Task: estimate the PET-MAD-S 1.6 (machine-learned potential) result for cubic SrTaO3 (+1.5% biaxial strain in the (110) plane).
Answer: E(ε) − E(0) 5.527 meV/atom and avg. in-plane stress (+ = tension) 4.384 GPa

Task: estimate the HSE06 result for ilmenite-type zinc metasilicate (+2% biaxial strain in the (10-10) plane).
Answer: calculated E_gap 5.47 eV

Q: What does HSE06 give for Hf2CoCu3Al2 intermetallic in P3m1?
A: The ΔEf is -0.30 eV per atom.

Task: estimate the HSEsol result for MgZrN2 (magnesium zirconium nitride) in I41/amd.
Answer: calculated E_gap 1.50 eV

Task: estimate the LDA result for CdI2-type hafnium diselenide (+3% uniaxial strain along [1-100]).
Answer: atomic volume 23.4 Å3/atom

Task: estimate the revPBE0 result for Ga2AlPAs2 in P3m1 (at 3 GPa).
Answer: calculated minimum direct band gap 2.822 eV

Q: What does HSE06 give for BaRuN3 in Cmcm (on the lattice of CaRuN3)?
A: The calculated E_gap is 0.00 eV.

Q: What does WC give for Li2Ba2SbBi in P-6m2 (remark: doubtful: it includes the strain energy of another functional's geometry)?
A: The ΔEf is -0.92 eV per atom.

Task: estimate the PET-OMat-S (machine-learned potential) result for CuSnPAs in I212121.
Answer: compression modulus 66 GPa

Task: estimate the SG4 result for NiAs-type IrSn (at 12 GPa).
Answer: atomic volume 18.1 Å3/atom
Experimentally, IrSn (P63/mmc) at ambient pressure has a volume of 19.05 Å³/atom (diffraction).

Q: What does r2SCAN give for Al7P4Sb3 in R3 (-1% biaxial strain in the (11-20) plane)?
A: The mh* (harmonic average over directions) is 0.352 m_0, the E(ε) − E(0) is 2.277 meV/atom and the avg. in-plane stress (+ = tension) is -1.536 GPa.

Task: estimate the PBEsol result for CrMoN2 (chromium molybdenum nitride) in P4/mmm (at 9 GPa).
Answer: atomic volume 9.0 Å3/atom

Q: What does optB86b-vdW give for C8H6N2O2S4 in P-1 (at 0.5 GPa)?
A: The calculated E_gap is 1.15 eV.

Q: What does PBEsol give for KNaMnCl6 in C2 (spins 120° spiral)?
A: The largest atomic spin magnetic moment is 2.671 μ_B and the energy relative to the ferromagnetically initialized state is -0.177 meV per Mn atom.

Q: What does PBEsol give for Mn2Co3NiAu2N in Fmm2 (-0.75% biaxial strain in the (001) plane)?
A: The electronic density of states near the Fermi level (within about 0.2 eV) is 0.703 states/eV per atom, the spin polarisation in the vicinity of the Fermi level is -24.20 %, the largest atomic spin magnetic moment is 2.679 μ_B, the E(ε) − E(0) is 1.242 meV/atom and the avg. in-plane stress (+ = tension) is -2.341 GPa.

Task: estimate the PBEsol result for β-diniobium carbide in P-31m.
Answer: atomic volume 13.7 Å3/atom

Q: What does MACE-MPA-0 (machine-learned potential) give for HfCSi2O8 in P3?
A: The ΔEf is -2.47 eV per atom.

Q: What does PET-OMat-S (machine-learned potential) give for Fe2Co2Ni5Au3 in Cm?
A: The ΔEf is 0.06 eV per atom.

Q: What does PBEsol give for Li8SnGeO8 in Amm2?
A: The atomic volume is 10.0 Å3/atom.

Task: estimate the PET-OMat-S (machine-learned potential) result for Sc3FeN (scandium iron nitride) in Pm-3m.
Answer: VRH shear modulus G 60.02 GPa, E_VRH 148.5 GPa, C11 174.4 GPa, C12 53.88 GPa, C44 59.87 GPa and polycrystalline Poisson's ratio ν (Hill average) 0.237

Q: What does r2SCAN give for Hf2Ni3CuAl2 intermetallic in P3m1 (at 9 GPa)?
A: The atomic volume is 13.6 Å3/atom.

Q: What does r2SCAN give for VTi2Si2C5 in P3m1?
A: The atomic volume is 11.7 Å3/atom.

Q: What does PBEsol give for calcium metaborate in Cccm (remark: doubtful)?
A: The mh* (harmonic average over directions) is 1.356 m_0.

Q: What does rSCAN give for indium arsenate in P21/c?
A: The calculated E_gap is 1.27 eV.